First-principles data

1. LiNbO3-type ZnSnO3 (11-26) (space group R3c, No. 161): r2SCAN (remark: may be polar) E_surf 1.6 J/m^2
2. TlSeS (space group C2), (20-1) surface: r2SCAN+rVV10 E_surf 0.3 J/m^2
3. AgCuHgSnS4 (space group I-4, No. 82): HSE06 calculated smallest valence-to-conduction band separation at the same k-point 0.75 eV, calculated fundamental gap including spin–orbit effects 0.73 eV
4. Sb8S3 (space group R-3m, No. 166): r2SCAN+rVV10 calculated bandgap energy 0.0 eV
5. MgZnFe4O8 (space group R3m, No. 160): r2SCAN+U compression modulus 183 GPa
6. MgHfCu4 (space group F-43m, No. 216): r2SCAN V/N 14 Å3/atom
7. ZrVSi (space group P4/nmm, No. 129): r2SCAN V/N 16 Å3/atom; vs experiment: volume 16.41 Å³/atom (diffraction)
8. CdZnSe2 (space group P-4m2): HSE06 calculated bandgap energy 1.8 eV; vs experiment: CdZnSe2 (alloy, F-43m): band gap 2.1 eV (experimental value quoted from Adachi's 2009 compilation)
9. FeB4 (space group Pnnm, No. 58): r2SCAN (remark: the magnetic order is undecided) largest atomic magnetic moment 0.13 Bohr magnetons, net magnetization 0.06 T, abs((N_↑ − N_↓)/(N_↑ + N_↓)) at E_F 58 %, energy gain of the FM state over the most stable alternative spin configuration 2 meV per magnetic atom
10. MnO2 (space group I4/m): HSE06 V/N 11 Å3/atom; vs experiment: volume 11.43 Å³/atom (diffraction)
11. Rb3ScF6 (space group Fm-3m): r2SCAN+rVV10 V/N 19 Å3/atom
12. CrAl3 (space group I4/mmm): r2SCAN E_form -0.2 eV per atom; vs experiment: CrAl3 (phase not stated): formation enthalpy -12 kcal/mol (298 K)
13. PbB2Se4 (space group P2_1/c, No. 14): HSE06+D3 V/N 21 Å3/atom
14. ThFe2Co3 (space group Cmmm): r2SCAN largest atomic magnetic moment 2.75 Bohr magnetons, net magnetization 1.18 T, abs((N_↑ − N_↓)/(N_↑ + N_↓)) at E_F 62 %, energy gain of the FM state over the most stable alternative spin configuration 62 meV per magnetic atom
15. B1 HoSe: r2SCAN+rVV10 V/N 23 Å3/atom; vs experiment: volume 22.74 Å³/atom (diffraction)
16. CuCr2O4 (space group I41/amd): HSE06+D3 E_form -1.9 eV per atom; vs experiment: formation enthalpy -1293 kJ/mol (298 K)